{"formula": "CuAlF6", "sg": "R-3", "case": "neutral Cu vacancy, 32-atom cell", "xc": "r2SCAN+D3(BJ)", "computed largest energy gap near the Fermi level [eV]": 1.002, "computed electronic gap between occupied and empty levels [eV]": 0.000}
{"formula": "ordered Sn0.1Ge0.2Si0.7", "sg": "Imm2", "case": "neutral germanium monovacancy (VGe) (next to 2 Si and 2 Sn), 50-site supercell", "xc": "HSE", "computed largest energy gap near the Fermi level [eV]": 0.218, "computed electronic gap between occupied and empty levels [eV]": 0.000}
{"formula": "2H delafossite AgAlO2", "experimental value": "AgAlO2 (β, cristobalite type): band gap 2.83 eV", "xc": "HSE", "computed largest energy gap near the Fermi level [eV]": 2.925, "computed electronic gap between occupied and empty levels [eV]": 2.925}
{"formula": "VSbO5", "sg": "C2/c", "case": "neutral vanadium monovacancy (v(V)), 28-site supercell", "xc": "r²SCAN", "computed largest energy gap near the Fermi level [eV]": 1.546, "computed electronic gap between occupied and empty levels [eV]": 1.546}
{"formula": "KNa2Ag3P2", "sg": "R-3m", "xc": "DD-RSH-CAM", "computed largest energy gap near the Fermi level [eV]": 1.353, "computed electronic gap between occupied and empty levels [eV]": 1.353}
{"formula": "ordered AlP0.75As0.25", "sg": "Pmm2", "case": "germanium on the aluminum site (GeAl) (next to 4 P), 1-in-16 replacement", "xc": "HSE", "remark": "doubtful: a missing or small moment may come from starting with too little spin, or none", "computed largest energy gap near the Fermi level [eV]": 1.944, "computed electronic gap between occupied and empty levels [eV]": 0.000, "total spin moment ms of the cell [μB]": 0.000, "largest on-site spin moment [μB]": 0.000}
{"formula": "Sc2SSe2", "sg": "Immm", "xc": "HSE", "computed largest energy gap near the Fermi level [eV]": 1.253, "computed electronic gap between occupied and empty levels [eV]": 1.253}
{"formula": "LiNbO3-type ZnGeO3", "sg": "R3c", "xc": "WC", "computed largest energy gap near the Fermi level [eV]": 1.737, "computed electronic gap between occupied and empty levels [eV]": 1.737}
{"formula": "GeS2", "sg": "Fdd2", "case": "cobalt on the germanium site (CoGe) (site 1 of 2), 1-in-12 replacement", "experimental value": "undoped GeS2 (amorphous, glass): optical gap 3.2 eV (approximate)", "xc": "r²SCAN", "computed largest energy gap near the Fermi level [eV]": 0.783, "computed electronic gap between occupied and empty levels [eV]": 0.421}
{"formula": "Ca2LaFeO6", "sg": "R-3", "xc": "HSE", "remark": "not the ground state", "computed largest energy gap near the Fermi level [eV]": 2.348, "computed electronic gap between occupied and empty levels [eV]": 2.348, "largest on-site spin moment [μB]": 2.868}
{"formula": "Ba3Sc4O9", "sg": "R-3m", "xc": "HSEsol", "computed largest energy gap near the Fermi level [eV]": 4.870, "computed electronic gap between occupied and empty levels [eV]": 4.870}
{"formula": "As2S2Se", "case": "P substituting for As (site 2 of 2) in a sheet, 1 in 8", "xc": "HISS", "computed largest energy gap near the Fermi level [eV]": 3.370, "computed electronic gap between occupied and empty levels [eV]": 3.370}
{"formula": "cubic perovskite RbUO₃", "case": "potassium substituting for rubidium, substituted fraction x = 1/8", "xc": "HSE", "remark": "doubtful", "computed largest energy gap near the Fermi level [eV]": 3.402}
{"formula": "hexagonal perovskite Ba5Ta4O15", "case": "silicon on the oxygen site (SiO) (site 3 of 3), 1-in-15 replacement", "experimental value": "undoped Ba5Ta4O15 (P-3m1): band gap 3.98 eV (powder, UV-vis diffuse reflectance)", "xc": "TASK", "remark": "doubtful: the moment doesn't fit the electron count, so bands are partly filled on this k-mesh", "computed largest energy gap near the Fermi level [eV]": 0.757, "computed electronic gap between occupied and empty levels [eV]": 0.000}
{"formula": "Mg3V2O8", "sg": "Cmce", "case": "platinum on the vanadium site (Pt(V)), 1-in-4 replacement", "experimental value": "undoped Mg3V2O8 (Cmce): optical gap 3.85 eV (fundamental absorption boundary, optical absorption)", "xc": "HSE", "computed largest energy gap near the Fermi level [eV]": 2.595, "computed electronic gap between occupied and empty levels [eV]": 2.595, "total spin moment ms of the cell [μB]": 1, "largest on-site spin moment [μB]": 0.408}
{"formula": "Cd5HgS4Se2", "sg": "P3m1", "xc": "HSE", "computed largest energy gap near the Fermi level [eV]": 1.293, "computed electronic gap between occupied and empty levels [eV]": 1.293}
{"formula": "CaV2O4", "sg": "I41/amd", "case": "Cr substituting for V, 1 in 8", "experimental value": "undoped CaV2O4 (Pnma): optical gap 0.07 eV (onset of optical conductivity, optical conductivity from reflectivity)", "xc": "HSE", "computed largest energy gap near the Fermi level [eV]": 2.553, "computed electronic gap between occupied and empty levels [eV]": 2.553, "total spin moment ms of the cell [μB]": 1, "largest on-site spin moment [μB]": 2.850}
{"formula": "CdZnSiO4", "sg": "Cm", "case": "gold on the zinc site (AuZn) (3-fold site), 1-in-4 replacement", "xc": "r2SCAN+D3(BJ)-ATM", "computed largest energy gap near the Fermi level [eV]": 0.467, "computed electronic gap between occupied and empty levels [eV]": 0.467}
{"formula": "MgAgCl3", "sg": "P2_1/m", "case": "neutral silver monovacancy (VAg), 40-site supercell", "xc": "HSE", "computed largest energy gap near the Fermi level [eV]": 4.081, "computed electronic gap between occupied and empty levels [eV]": 0.100, "largest on-site spin moment [μB]": 0.103}
{"formula": "LiNbO3-type ZnTiO3", "case": "lead on the titanium site (PbTi), 1-in-8 replacement", "experimental value": "undoped ZnTiO3 (R-3): band gap 3.1 eV", "xc": "DD-r2SCANH", "computed largest energy gap near the Fermi level [eV]": 4.295, "computed electronic gap between occupied and empty levels [eV]": 4.295}
{"formula": "Bi3Sb3S4Te5", "sg": "P1", "case": "magnesium on the bismuth site (MgBi) (next to 3 S and 3 Te), 1-in-6 replacement", "xc": "HSE06+D3(BJ)", "computed largest energy gap near the Fermi level [eV]": 0.747, "computed electronic gap between occupied and empty levels [eV]": 0.000}
{"formula": "Cs3PdH5", "sg": "P4/mbm", "case": "neutral copper in an interstitial position (Cu(i)), 36-site supercell", "xc": "HSE", "computed largest energy gap near the Fermi level [eV]": 2.329, "computed electronic gap between occupied and empty levels [eV]": 0.431, "total spin moment ms of the cell [μB]": 1, "largest on-site spin moment [μB]": 0.174}
{"formula": "In2S3", "sg": "R-3c", "experimental value": "In2S3 (β, I41/amd): band gap 2.1 eV (indirect)", "xc": "HSE", "computed largest energy gap near the Fermi level [eV]": 1.431, "computed electronic gap between occupied and empty levels [eV]": 1.431}
{"formula": "RbAg2PS2Se2", "sg": "C2", "case": "zinc on the silver site (ZnAg), 1-in-8 replacement", "xc": "r²SCAN", "computed largest energy gap near the Fermi level [eV]": 0.526, "computed electronic gap between occupied and empty levels [eV]": 0.526}
{"formula": "fergusonite YNbO4", "sg": "C2/c", "experimental value": "optical gap 4.3 eV (luminescence excitation spectrum)", "xc": "HSE", "computed largest energy gap near the Fermi level [eV]": 5.145, "computed electronic gap between occupied and empty levels [eV]": 5.145}
{"formula": "GdTaO4", "sg": "P2/c", "case": "Ti substituting for Ta, 25% Ti", "xc": "r2SCANh", "computed largest energy gap near the Fermi level [eV]": 4.509, "computed electronic gap between occupied and empty levels [eV]": 0.000, "total spin moment ms of the cell [μB]": 27, "largest on-site spin moment [μB]": 6.775}
{"formula": "Ga4AlSb5", "sg": "I-4m2", "experimental value": "Al0.2Ga0.8Sb (alloy, F-43m): band gap 0.94 eV (300 K, cast ingot, p-type 8.6e17 to 2.8e18 cm-3, optical)", "xc": "SCAN0", "computed largest energy gap near the Fermi level [eV]": 1.503, "computed electronic gap between occupied and empty levels [eV]": 1.503}
{"formula": "BaO6Br2", "sg": "C2/c", "case": "neutral barium monovacancy (VBa), 36-site supercell", "xc": "r²SCAN", "computed largest energy gap near the Fermi level [eV]": 4.737, "computed electronic gap between occupied and empty levels [eV]": 0.000}
{"formula": "SiSSe", "sg": "P-1", "xc": "HSE06+D3(BJ)", "computed largest energy gap near the Fermi level [eV]": 3.699, "computed electronic gap between occupied and empty levels [eV]": 3.699}
{"formula": "KAs4O6Br", "sg": "P6/mmm", "case": "neutral helium in an interstitial position (He(i)), 36-site supercell", "xc": "HSE", "computed largest energy gap near the Fermi level [eV]": 4.254, "computed electronic gap between occupied and empty levels [eV]": 4.254}
{"formula": "WO3", "sg": "P4/nmm", "case": "Hf substituting for W, 12.5% Hf", "experimental value": "undoped WO3 (phase not stated): band gap 2.7 eV (indirect, approximate)", "xc": "HSE", "remark": "doubtful: the cells may be in different spin or electronic states, so their differences needn't come from the stated change", "computed largest energy gap near the Fermi level [eV]": 2.216}
{"formula": "K4V2O7", "sg": "C2/m", "xc": "HISS", "computed largest energy gap near the Fermi level [eV]": 6.048, "computed electronic gap between occupied and empty levels [eV]": 6.048}